At the PBE+U level, monoclinic CrFeNi₄O₈ (space group C2/m) shows an a-axis length of 10.28 Å, a b of 5.875 Å, a c-axis length of 5.967 Å and an angle between the a and c axes of the conventional cell of 124.9 degrees.

At the MACE-MPA-0 (machine-learned potential) level, orthorhombic S₃SnSr (space group Pnma) (+4.5% uniaxial strain parallel to [100]) shows a strain energy per atom of 3.903 meV/atom and a longitudinal stress in uniaxial tension (+) or compression (−) of 1.359 GPa.

At the rev-vdW-DF2 level, trigonal Br₂Ni (space group P3̄m1) shows a mean atomic volume of 23.2 Å³ per atom. As measured, Br2Ni (R-3m) has a volume of 24.21 Å³/atom (diffraction).

According to DFT (PBEsol), Nb3CN (space group R3m) has a calculated density of 8.126 g cm⁻³, a mean nearest-neighbour (NN) spacing of 2.167 Å, an a-axis length of 3.096 Å, a c-axis length of 22.50 Å and a mean first-shell distance ⟨R⟩ for the Nb site of 2.186 Å.

According to DFT (LDA), monoclinic Cr₂FeSe₄ (space group C2/m) has a mean atomic volume of 14.9 Å³ per atom.

At the DFT (LDA) level, BaLaAlO4 (space group I4mm) (on the lattice of SrLaAlO4) shows a computed minimum direct band gap of 2.568 eV.

At the DFT (PBEsol) level, tetragonal PbS₄Si (space group I4̄) shows a ΔHf of -0.33 eV/atom.

At the r2SCAN0 level, orthorhombic Cs₄InP₄V (space group I222) ([010]–[100] shear strain: +2.25%) (remark: doubtful: the step to a band edge, which was taken from another method's bands, may not hold here) shows a computed minimum direct band gap of 2.269 eV.

At the DFT (r2SCAN) level, monoclinic CdSeTe₂Zn₂ (space group Cm) shows a hole effective mass mh* harmonically averaged over directions of 0.243 m_0.

At the DFT (PBEsol) level, a sheet of GeGa2Te4 shows a density of states within about 0.2 eV of the Fermi energy of 0.281 states/eV per atom.

At the DFT (PBE) level, Si2CGe (space group R3m) (+1.6% biaxial strain in the (0001) plane) shows a density of states within about 0.2 eV of the Fermi energy of 0.193 states/eV per atom.

At the MACE-MPA-0 (machine-learned potential) level, rhombohedral Co₃CuTaW (space group R3m) ((0001)-plane biaxial strain: +1%, cell clamped out of plane) shows a strain energy per atom of 4.217 meV/atom and a mean in-plane stress (negative in compression) of 5.141 GPa.

At the r2SCAN+rVV10 level, an atomically thin sheet of Cl₄HgZn shows an E_vac − E_CBM of 4.94 eV.

At the r2SCAN+D4 level, hexagonal GaTe (space group P63/mmc) shows a computed minimum direct band gap of 0.980 eV. In experiments on GaTe (P63/mmc), the smallest direct gap is 1.45 eV (film, optical transmission).

At the DFT (PBEsol) level, post-perovskite GeMgO₃ shows a calculated density of 5.236 g cm⁻³, a mean nearest-neighbour (NN) spacing of 1.937 Å, an a-axis length of 2.822 Å, a b of 9.375 Å, a c-axis length of 6.950 Å and a closest interatomic contact involving magnesium of 2.034 Å. Experiment gives GeMgO3 (ilmenite, R-3) a density of 4.97 g/cm³.

At the DFT (PBEsol) level, hexagonal AuInNi (space group P6₃/mmc) shows a calculated density of 13.04 g cm⁻³, a mean nearest-neighbour (NN) spacing of 2.629 Å, an a-axis length of 4.451 Å, a c-axis length of 5.497 Å and a ⟨d⟩ from the Ni site to its 11 NNs of 2.790 Å.

At the DFT (PBEsol) level, SrSbNO2 (space group I4/mcm) shows a mean atomic volume of 13.0 Å³ per atom.

At the DFT (PBEsol) level, GaAlB2N4 (space group P3m1) shows a mean atomic volume of 8.4 Å³ per atom.

At the DFT (LDA) level, Na4Fe4PAs3 (space group Pmm2) shows a density of states within about 0.4 eV of the Fermi energy of 0.536 states/eV per atom.

At the DFT (PBE) level, omeiite (OsAs2) (space group Pnnm) shows an a-axis length of 5.477 Å, a b of 6.255 Å, a c-axis length of 3.051 Å, a calculated density of 10.80 g cm⁻³ and a mean nearest-neighbour (NN) spacing of 2.468 Å. When OsAs2 (Pnnm) is measured, a = 5.412, b = 6.19, c = 3.013 Å (on the paper's own axes) and the density is 11.2 g/cm³ (omeiite, 298 K, calculated from cell of natural mineral, about 14% Ru on Os site, X-ray cell).

At the hybrid DFT (HSE06) level, an atomically thin sheet of Se₃Sn₂Te (remark: doubtful: the step to a band edge, which was taken from another method's bands, may not hold here) shows a computed minimum direct band gap of 0.569 eV.

At the SevenNet-0 (machine-learned potential) level, rhombohedral MnS₂Zn (space group R3m) (remark: not the ground state) shows a lowest zone-center optical phonon frequency (negative if imaginary) of 71.88 cm⁻¹.

At the PET-OMat-S (machine-learned potential) level, MnZnPI (space group P3m1) (remark: not the ground state) shows a lowest zone-center optical phonon frequency (negative if imaginary) of 32.90 cm⁻¹.

At the HSE06@PBE level, an atomically thin sheet of MoTe₂ shows a computed minimum direct band gap of 1.556 eV.